First-principles data

triclinic Hg5BiTe6 (P1) (large pair separation) was studied in LDA (remark: doubtful: it includes the strain energy of another functional's geometry), where its E(pair) − E(isolated defects) equals -0.421 eV. Mo at the Mn position (14-fold site) in tetragonal LaMn12 (I4/mmm) (4.17% Mo substitution) was studied in r2SCAN (remark: doubtful), where its unit-cell parameter a equals 9.025 angstrom, its c equals 5.166 angstrom, its average distance from the impurity site to its closest neighbour equals 2.484 angstrom and its volume change per atom equals 14.22 %. The (110) surface of KAg3Te2 (C2/m) (4.3 Å film) was studied in MS-B86bl (remark: doubtful: it includes the strain energy of another functional's geometry), where its surface energy equals 0.20 J/m^2. A neutral Cl vacancy in tetragonal TmBi2O4Cl (P4/mmm) (32 atoms per supercell) was studied in r2SCAN (remark: doubtful: the cells may be in different spin or electronic states, so their differences needn't come from the stated change), where its DOS within ~0.4 eV of EF equals 0.317 states/eV per atom, its near-EF spin polarization equals -91.69 %, its cell spin magnetic moment equals 7.355 Bohr magnetons and its maximum local spin moment equals 1.824 Bohr magnetons. tetragonal La2PdCu3Al4 (P-4m2) was studied in SCAN+rVV10, where its DOS within ~0.4 eV of EF equals 0.626 states/eV per atom. Within r2SCAN, the monoclinic Cu2HfS3 (010) surface (P2_1/m) (3.6-Å-thick slab) is found to have a surface energy of 0.38 J/m^2. In4P2AsSb (Cm) was studied in r2SCAN, where its unit-cell parameter a equals 28.33 angstrom, its b-axis length equals 4.324 angstrom and its c equals 7.499 angstrom. Within PBEsol, Mo substituting for Ta in L12 TaRh3 (Pm-3m) (1 in 8) is found to have a DOS within ~0.4 eV of EF of 0.603 states/eV per atom. the tetragonal ordered PbS0.5Se0.5 (101) surface (P4/nmm) (12.3-Å-thick slab) was studied in r2SCAN+SOC (remark: doubtful: this method may have relaxed the cell to another structure than the given one), where its ionisation energy equals 4.64 eV. Ba substituting for Ca in SrCaPd4Sn2 (P-6m2) (1 in 4) was studied in PET-OMAD-S (machine-learned potential), where its energy of substitution equals 0.66 eV. rhombohedral RbICl6 (R-3m) was studied in HSE06, where its calculated E_gap equals 2.87 eV. Au at the vanadium position in scheelite lutetium vanadate (12.5% Au substitution) was studied in PBEsol (remark: doubtful: the cell's symmetry or starting geometry may have kept it from a lower structure), where its cell spin magnetic moment equals 2 Bohr magnetons and its maximum local spin moment equals 0.433 Bohr magnetons. the orthorhombic CaNi2P4 (010) surface (Fddd) (11.5-Å-thick slab) was studied in r2SCAN+rVV10, where its DOS within ~0.2 eV of EF equals 0.407 states/eV per atom. Within WC, rhombohedral CsRb2Ag3As2 (R-3m) (remark: doubtful) is found to have a direction-averaged hole mass mh (harmonic mean) of 0.570 m_e. orthorhombic ZrNb3Ti2Ge4 (Amm2) was studied in WC (remark: doubtful: it includes the strain energy of another functional's geometry), where its enthalpy of formation equals -0.65 eV atom⁻¹. Te at the P position (site 2 of 3) in monoclinic GaAlNP (Cm) (substitution level 1/9) was studied in HSE06 (remark: doubtful: it includes the strain energy of another functional's geometry), where its energy of substitution equals 2.43 eV. trigonal Cu2Al3 (P-3m1) was studied in r2SCAN, where its unit-cell parameter a equals 4.102 angstrom and its c equals 4.992 angstrom. As measured, it has a = 4.106, c = 5.094 Å (powder). Fe3Ir (Fm-3m) was studied in OFR2, where its calculated E_gap equals 0.00 eV. Within PBEsol+DMFT, Ni substituting for Co in CoAg2Al2 (R3m) (1 in 7) is found to have a highest long-lived on-site d-electron moment in the paramagnetic (PM) phase of 0.604 Bohr magnetons and a largest instantaneous d-shell magnetic moment of 1.512 Bohr magnetons. Se at the Sb position in orthorhombic Ga4NP2Sb (Pmm2) (substitution level 1/4) was studied in PET-MAD-S 1.6 (machine-learned potential), where its energy of substitution equals -1.09 eV. Within r2SCAN+D3(BJ)-ATM, Cl at the N position (site 1 of 5) in trigonal TaW3MoN5 (P3m1) (substitution level 1/20) is found to have an energy of substitution of 5.27 eV. Within HSE06, a neutral Rb vacancy in RbAlS2 (C2) (32-atom cell, from the pure elements) (remark: doubtful: it includes the strain energy of another functional's geometry) is found to have an energy of formation of 4.26 eV. the rhombohedral Pd3Ge4 (11-20) surface (R-3m) (9.8-Å-thick slab) was studied in r2SCAN, where its DOS within ~0.2 eV of EF equals 0.344 states/eV per atom. Within LDA, Te substituting for Ge in pyrite-type GeN2 (Pa-3) (1 in 8) (remark: doubtful: it includes the strain energy of another functional's geometry) is found to have an energy of substitution of 5.26 eV. Within TM, a neutral I vacancy in orthorhombic LiH2SeI (Pmma) (40-atom simulation cell, with respect to the elemental phases) (remark: doubtful: it includes the strain energy of another functional's geometry) is found to have an energy of formation of 3.00 eV. Within PBEsol, tetragonal ordered Zr0.5Ti1.5Ge (I4mm) is found to have an enthalpy of formation of -0.72 eV atom⁻¹. Within OFR2, Ba5Ga5Sn (P-6m2) is found to have a DOS within ~0.4 eV of EF of 0.408 states/eV per atom. the rhombohedral MgY2CoO6 (11-20) surface (R-3) (8.1-Å-thick slab) was studied in HSE06, where its ionisation energy equals 7.21 eV. C at the O position in cubic strontium titanium trioxide (substitution level 1/24) was studied in BEEF-vdW (remark: doubtful: it includes the strain energy of another functional's geometry), where its energy of substitution equals 8.27 eV. A 2D slab of rhombohedral SiBiTe3 (R-3) (1 monolayer) was studied in LDA, where its ionisation energy equals 5.33 eV. Within r2SCAN, Al substituting for Si in SnSiO4 (Cmmm) (1 in 4) is found to have an energy of substitution of 0.67 eV. cubic Rb2LiHgF6 (Fm-3m) was studied in SevenNet-0 (machine-learned potential), where its K0 equals 33 GPa.